Q: What does r2SCAN+rVV10 give for KNdSiS4 [P21]?
A: The cell volume per atom is 25.0 Å^3/atom.

In experiments on LuS (Fm-3m), the volume is 18.85 Å³/atom (diffraction).
Q: What does r2SCAN give for NaCl-type lutetium monosulfide?
A: The cell volume per atom is 19.3 Å^3/atom.

In the lab, Rb2SnSi3O9 (P63/m) shows a volume of 13.97 Å³/atom (diffraction).
Q: What does r2SCAN give for wadeite-type Rb₂SnSi₃O₉?
A: The cell volume per atom is 14.3 Å^3/atom.

Q: What does r2SCAN give for cubic PtAg₇ [Fm3̄m, No. 225]?
A: The cell volume per atom is 16.9 Å^3/atom.

Q: What does r2SCAN give for tetragonal BaTiN₂ [P4/nmm, No. 129]?
A: The cell volume per atom is 16.0 Å^3/atom.

Experimentally, PbFe3(PO4)(SO4)(OH)6 (R3m) has a volume of 9.90 Å³/atom (diffraction).
Task: estimate the r2SCAN+U result for corkite (PbFe₃(PO₄)(SO₄)(OH)₆).
Answer: cell volume per atom 10.0 Å^3/atom

Q: What does r2SCAN give for monoclinic BaAu₂(SO₄)₄ [C2/m, No. 12]?
A: The cell volume per atom is 16.5 Å^3/atom.

Measurements on SrNiP2O7 (P21/c) find a volume of 12.49 Å³/atom (diffraction).
Q: What does r2SCAN+U give for SrNiP2O7 [P21/c]?
A: The cell volume per atom is 12.6 Å^3/atom.

In experiments on Pb(OH)Cl (C2/m), the volume is 17.49 Å³/atom (diffraction).
Task: estimate the r2SCAN+rVV10 result for paralaurionite (lead hydroxychloride).
Answer: cell volume per atom 17.3 Å^3/atom

Q: What does r2SCAN+rVV10 give for monoclinic CuMg₂InSe₄ [Cm, No. 8]?
A: The cell volume per atom is 25.1 Å^3/atom.

Task: estimate the r2SCAN+U result for Ca2Co3O8 [P-1].
Answer: cell volume per atom 11.1 Å^3/atom

Q: What does r2SCAN give for cubic barium ytterbium niobate [Fm3̄m, No. 225]?
A: The cell volume per atom is 14.8 Å^3/atom.

Task: estimate the r2SCAN result for trigonal GaSiO₃ [P3̄1m, No. 162].
Answer: cell volume per atom 11.4 Å^3/atom

Task: estimate the r2SCAN+rVV10 result for AgCuInGaTe4 [I-4].
Answer: cell volume per atom 30.0 Å^3/atom

Q: What does r2SCAN give for tetragonal Ba₃Nb₂O₇ [I4/mmm, No. 139]?
A: The cell volume per atom is 15.1 Å^3/atom.

Task: estimate the r2SCAN result for Al2SnO5 [Cmcm].
Answer: cell volume per atom 10.9 Å^3/atom